Calculated properties

## CdAl$_{4}$P$_{4}$S (space group R3m, No. 160)
PET-OMat-S (machine-learned potential) results
volume per atom: 21.7 Å^3/atom

## Fe$_{3}$Ni (space group P2/m, No. 10), uniaxial strain ∥ [100]: +2%
DFT (PBEsol) results
volume per atom: 11.1 Å^3/atom

## CrRh$_{2}$Te$_{4}$ (space group C2/m, No. 12), biaxial ε$_{∥}$ = -1%, (100) plane
DFT (PBEsol) results
volume per atom: 21.5 Å^3/atom

## Sc$_{5}$CoGa$_{4}$ (space group P4/mmm, No. 123), biaxial ε$_{∥}$ = -2%, (001) plane
SevenNet-0 (machine-learned potential) results
volume per atom: 18.6 Å^3/atom

## SnTiO$_{4}$ (space group Cc, No. 9)
DFT (PBEsol) results
volume per atom: 23.9 Å^3/atom

## Ta$_{2}$Co (space group I4/mcm, No. 140)
EAM (force field) results
volume per atom: 15.7 Å^3/atom
experiment: volume 15.49 Å³/atom (diffraction)

## Nb$_{2}$CuAl$_{3}$ (space group R$\bar{3}$m, No. 166)
N12 results
volume per atom: 14.7 Å^3/atom

## LaAuGa6 (space group P4/mmm), +3% biaxial strain in the (001) plane
PET-OMAD-S (machine-learned potential) results
volume per atom: 20.0 Å^3/atom

## NiCo$_{3}$Si$_{8}$ (space group Cmmm, No. 65)
DFT (PBEsol) results
volume per atom: 12.6 Å^3/atom

## Sr2AgO2I (space group R-3m)
DFT (PBEsol) results
volume per atom: 24.2 Å^3/atom

## Pd$_{4}$GeSi (space group P4/mmm, No. 123)
DFT (r2SCAN) results
volume per atom: 15.9 Å^3/atom

## Ga$_{4}$Al$_{4}$AsPSb$_{6}$ (space group Cm, No. 8), at 6 GPa
PET-OMat-S (machine-learned potential) results
volume per atom: 25.6 Å^3/atom

## VGe$_{2}$ (space group Fddd, No. 70)
DFT (PBEsol) results
volume per atom: 15.4 Å^3/atom

## InSe (space group I4/mmm, No. 139)
DFT (PBEsol) results
volume per atom: 24.3 Å^3/atom

## HfZr2Se6 (space group P-3m1)
MACE-MPA-0 (machine-learned potential) results
volume per atom: 23.6 Å^3/atom

## Pb2Zn2SSe3 (space group Cm)
DFT (PBEsol) results
volume per atom: 23.1 Å^3/atom

## BaReF6 (space group R-3m)
hybrid DFT (HSE06) results
volume per atom: 15.2 Å^3/atom

## SrB2PbO6 (space group R-3), -1.5% biaxial strain in the (0001) plane
MACE-MPA-0 (machine-learned potential) results
volume per atom: 13.0 Å^3/atom

## Bi2SiN2O2 (space group P-3m1)
DFT (r2SCAN) results
volume per atom: 17.0 Å^3/atom

## YSn2 (space group P6/mmm)
r²SCAN-L results
volume per atom: 27.0 Å^3/atom

## LaTaO4 (space group Pbca), +2.4% biaxial strain in the (001) plane
PET-OMAD-S (machine-learned potential) results
remark: doubtful
volume per atom: 14.3 Å^3/atom
experiment: unstrained LaTaO4 (Pbca): volume 13.66 Å³/atom (diffraction)

## Nb$_{8}$Re (space group I4/mmm, No. 139)
DFT (r2SCAN) results
volume per atom: 17.6 Å^3/atom

## ZnBiP (space group P3m1)
DFT (PBEsol) results
volume per atom: 20.8 Å^3/atom

## Sn$_{4}$SiCGe$_{4}$ (space group P1, No. 1), at 3 GPa
PET-OMat-S+D3(BJ) (machine-learned potential) results
volume per atom: 22.9 Å^3/atom